{"formula": "antifluorite dilithium telluride", "case": "biaxially strained by -1.5% in the (001) plane, cell otherwise fixed", "xc": "r2SCAN+D3(BJ)", "computed band gap [eV]": 2.8}
{"formula": "MoSe3TeTi", "sg": "P3m1", "xc": "r2SCAN+rVV10", "volume [Å³/atom]": 23}
{"formula": "hexagonal Fe3Sn", "case": "under biaxial strain of -2.4% in the (0001) plane", "experimental value": "unstrained Fe3Sn (P63/mmc): volume = 13.98 Å³/atom (diffraction)", "xc": "DFT-PBEsol", "volume [Å³/atom]": 13}
{"formula": "Mg2La4TlGaN2", "sg": "I4/mmm", "xc": "HISS", "remark": "doubtful: the cell and its end members may not have kept one structure", "energy of mixing from MgLa2TlN and MgLa2GaN in the P4/mmm structure [meV/atom]": 4.030}
{"formula": "MoNb2Zn", "sg": "P4/mmm", "case": "-2.25% [110] uniaxial strain, lateral dimensions fixed", "xc": "DFT-r2SCAN", "remark": "doubtful", "mean Fermi velocity [10⁵ m/s]": 4.364}
{"formula": "ordered Cd0.5Hg0.25Zn0.25Te", "sg": "Amm2", "xc": "DFT-PBEsol", "elastic Debye temperature [K]": 164.7}
{"formula": "CuMn4Zr", "sg": "F-43m", "xc": "DFT-PBEsol", "formation energy [eV/atom]": 0.0}
{"formula": "Nb2Pd", "sg": "Fmmm", "case": "biaxially strained by +1% in the (100) plane, cell otherwise fixed", "xc": "DFT (LDA)", "density of states within about 0.2 eV of the Fermi level [states/eV per atom]": 0.710, "mean Fermi velocity [10⁵ m/s]": 5.120, "energy relative to the unstrained cell [meV/atom]": 4.153, "mean in-plane stress, positive in tension [GPa]": 4.382}
{"formula": "SSnTe", "sg": "P6_3mc", "case": "+2% [1-100] uniaxial strain, lateral dimensions fixed", "xc": "rVV10", "lowest optical phonon at the zone centre (negative if imaginary) [cm⁻¹]": 23.00}
{"formula": "ordered Mg0.25Hg0.75S0.5Te0.5", "sg": "R3m", "xc": "rev-vdW-DF2", "remark": "doubtful: it includes the strain energy of another functional's geometry", "formation energy [eV/atom]": -0.4}
{"formula": "BrCl2Na", "sg": "R-3m", "xc": "RPA@r2SCAN", "remark": "doubtful: it includes the strain energy of another functional's geometry", "formation energy [eV/atom]": -0.9}
{"formula": "ordered In0.25Ga0.25Al0.5Sb0.75As0.25", "sg": "Cm", "xc": "DFT (LDA)", "formation energy [eV/atom]": -0.2}
{"formula": "ordered GaP0.5Sb0.5", "sg": "R3m", "xc": "DFT-PBEsol", "volume [Å³/atom]": 24}
{"formula": "InMgPdRu", "sg": "F-43m", "xc": "AM05", "formation energy [eV/atom]": -0.3}
{"formula": "CHf3", "sg": "Immm", "xc": "r2SCAN+SOC", "volume [Å³/atom]": 18}
{"formula": "ordered In0.2Al0.8P", "sg": "Cm", "xc": "DFT-PBEsol", "mean electronic relative permittivity": 8.779, "long-wavelength refractive index (mean over directions)": 2.963}
{"formula": "RuRh2In", "sg": "Fm-3m", "xc": "DFT-PBEsol", "density of states within about 0.2 eV of the Fermi level [states/eV per atom]": 1.502, "mean Fermi velocity [10⁵ m/s]": 1.698, "spin polarisation near the Fermi level [%]": -50.37, "largest spin moment on one atom [μB]": 1.626}
{"formula": "Ca3In2O6", "sg": "I4/mmm", "xc": "DFT-HSE06", "lowest optical phonon at the zone centre (negative if imaginary) [cm⁻¹]": -155.8}
{"formula": "Al2AsBiTe4", "sg": "P2/m", "xc": "DFT (LDA)", "formation energy [eV/atom]": -0.1}
{"formula": "ordered In0.6Ga0.4P0.2As0.8", "sg": "Imm2", "xc": "DFT-r2SCAN", "electron effective mass [m_e]": 0.03}
{"formula": "Al4TiY", "sg": "F-43m", "case": "same cell size and shape as YScAl4", "xc": "r2SCAN+D3(BJ)", "computed band gap [eV]": 0.0}
{"formula": "INaPbSe", "sg": "R3m", "xc": "rMS-RPBEl", "electron effective mass [m_e]": 0.56}
{"formula": "ordered Ta0.5Nb0.5PtS3Se", "sg": "Cm", "case": "under biaxial strain of -1.5% in the (001) plane", "xc": "rVV10", "volume [Å³/atom]": 20}
{"formula": "Sb3GaSe2S2Te2", "sg": "Cm", "xc": "HISS+SOC", "computed band gap [eV]": 1.1}
{"formula": "La2CoSn", "sg": "R3m", "xc": "RPA@r2SCAN", "formation energy [eV/atom]": -0.3}
{"formula": "ordered Ba0.5Sr0.5Ni2", "sg": "Immm", "xc": "DFT-PBEsol", "volume [Å³/atom]": 20}
{"formula": "Ru2Sc3Zn", "sg": "P4/mmm", "xc": "DFT-PBEsol", "elastic constant C33 [GPa]": 151.2, "elastic constant C44 [GPa]": 50.09, "Drude plasma energy (mean over directions) [eV]": 5.613, "Drude plasma energy (in the basal plane) [eV]": 5.625, "Drude plasma energy (along c) [eV]": 5.590, "resistivity times mean free path, ρλ (mean over directions) [10⁻¹⁶ Ω m²]": 8.948}
{"formula": "ordered Mg0.125Zn0.875S0.125Se0.875", "sg": "P3m1", "xc": "HSEsol+SOC", "computed smallest direct gap [eV]": 2.244}
{"formula": "ordered SrGaAlTe0.5S3.5", "sg": "Cm", "case": "under uniaxial strain of +1.2% in the [100] direction", "xc": "DFT-r2SCAN", "computed smallest direct gap [eV]": 3.168}
{"formula": "CuAlW2O8", "sg": "C2/c", "xc": "HSEsol", "shear modulus (Hill average) [GPa]": 73.35, "Young's modulus (Hill average) [GPa]": 192.5, "highest zone-centre vibration of the computed cell [cm⁻¹]": 947.7, "Poisson's ratio (Hill average)": 0.312, "longitudinal speed of sound in a polycrystal [km/s]": 5.836, "transverse speed of sound in a polycrystal [km/s]": 3.049}
{"formula": "CrIn2O8Sb", "sg": "Cmmm", "case": "same cell size and shape as MoIn2SbO8", "xc": "SevenNet-0 (machine-learned potential)", "remark": "without LO-TO splitting", "highest zone-center phonon [cm-1]": 648}
{"formula": "La2ScIn3Te6", "sg": "Cm", "xc": "DFT-r2SCAN", "remark": "doubtful", "electron effective mass [m_e]": 0.60}